Within PBEsol, AuCu2SbS4 (space group I-42m) (-1% uniaxial strain along [001]) (remark: without LO-TO splitting) is found to have a highest optical phonon frequency at Γ of 307 cm-1.
Within r2SCAN+SOC, RhZn2Al (space group I-4m2) is found to have a formation energy from the elements of -0.5 eV per atom.
Within PBEsol, CsAcSeTe (space group R3m) (-2.4% uniaxial strain along [0001]) is found to have an atomic volume of 40 A^3/atom.
AlB2-type titanium diboride (-2.25% uniaxial strain along [11-20]) was studied in optB86b-vdW (remark: without LO-TO splitting), where its highest optical phonon frequency at Γ equals 950 cm-1.
Hf3ZrCN3 (space group P4/mmm) was studied in r2SCAN, where its electronic density of states near the Fermi level (within about 0.2 eV) equals 0.274 states/eV per atom.
Within PBEsol, SrAgGa (space group Imm2) is found to have a compression modulus of 51 GPa.
Pd2AgCu3 (space group P4/mmm) was studied in PBEsol, where its atomic volume equals 13 A^3/atom.
GeC2N4 (space group Pn-3m) was studied in HSE06, where its lowest optical-branch frequency at the BZ center (negative for an imaginary mode) equals -139.9 cm-1.
WZn2Ga (space group P4/mmm) was studied in HSE12s+SOC, where its calculated bandgap energy equals 0.0 eV.
Within PBEsol, lanthanum yttrium oxide (LaYO3) (space group R-3) is found to have a maximum zone-centre phonon frequency ω_max of the modelled cell of 546.9 cm-1.
Within HSE06+D3, InGaSeTe (space group P3m1) (-1% biaxial strain in the (0001) plane) is found to have a lowest optical-branch frequency at the BZ center (negative for an imaginary mode) of 10.23 cm-1.
Within PET-OMat-S (machine-learned potential), chalcostibite copper antimony disulfide (at 8 GPa) is found to have an atomic volume of 19 A^3/atom. Experimentally, CuSbS2 (Pnma) at ambient pressure has a volume of 20.69 Å³/atom (diffraction).
NaAlAsH (space group P63mc) was studied in WC, where its atomic volume equals 19 A^3/atom.
Ga8TeSe7 (space group P3m1) (-0.75% uniaxial strain along [11-20]) was studied in r2SCAN+D3(BJ), where its calculated bandgap energy equals 1.0 eV.
Hf2Cr3Mn (space group R-3m) (+2.4% uniaxial strain along [11-20]) was studied in AM05, where its electronic density of states near the Fermi level (within about 0.2 eV) equals 0.706 states/eV per atom, its elastic strain energy equals 5.029 meV atom⁻¹ and its uniaxial normal stress (compression negative) equals 4.860 GPa.
zinc-blende gallium nitride (space group F-43m) (+2.4% shear strain between [110] and [001]) was studied in BEEF-vdW, where its elastic strain energy equals 3.138 meV atom⁻¹ and its τ_shear equals 3.533 GPa.
Within DD-r2SCANH, β-white phosphorus (at 1.5 GPa) is found to have a calculated bandgap energy of 3.6 eV. In experiments on P (fibrous red phosphorus, P-1) at ambient pressure, the band gap is 1.9 eV.
Within HISS, In6P3AsSb2 (space group P3m1) (-1.5% uniaxial strain along [1-100], other dimensions held) (remark: doubtful: the result may have an error that comes from the set-up or the analysis) is found to have an elastic strain energy of 2.656 meV atom⁻¹ and a uniaxial normal stress (compression negative) of -1.939 GPa.
NbRh (space group Pm-3m) was studied in MACE-MPA-0 (machine-learned potential) (remark: without LO-TO splitting), where its highest optical phonon frequency at Γ equals 46 cm-1.
Within rVV10, AgNCO (space group Cmcm) (+2% biaxial strain in the (100) plane, other dimensions held) is found to have an elastic strain energy of 2.636 meV atom⁻¹ and an average in-plane stress (tensile positive) of 1.236 GPa.
Within r2SCAN, TiVC (space group Cm) is found to have an atomic volume of 12 A^3/atom.
MgZnRb2F6 (space group Fm-3m) was studied in vdW-DF3-opt1, where its atomic volume equals 14 A^3/atom.
NbW (space group Fd-3m) (-3% uniaxial strain along [001]) was studied in LDA, where its electronic density of states near the Fermi level (within about 0.2 eV) equals 0.588 states/eV per atom, its average band velocity magnitude at EF equals 8.011 10⁵ m/s, its elastic strain energy equals 16.46 meV atom⁻¹ and its uniaxial normal stress (compression negative) equals -10.95 GPa.
chalcopyrite copper gallium diselenide (+0.75% biaxial strain in the (110) plane) was studied in HSEsol, where its atomic volume equals 22 A^3/atom. Experimentally, unstrained CuGaSe2 (I-42d) has a volume of 21.76 Å³/atom (293 K, diffraction).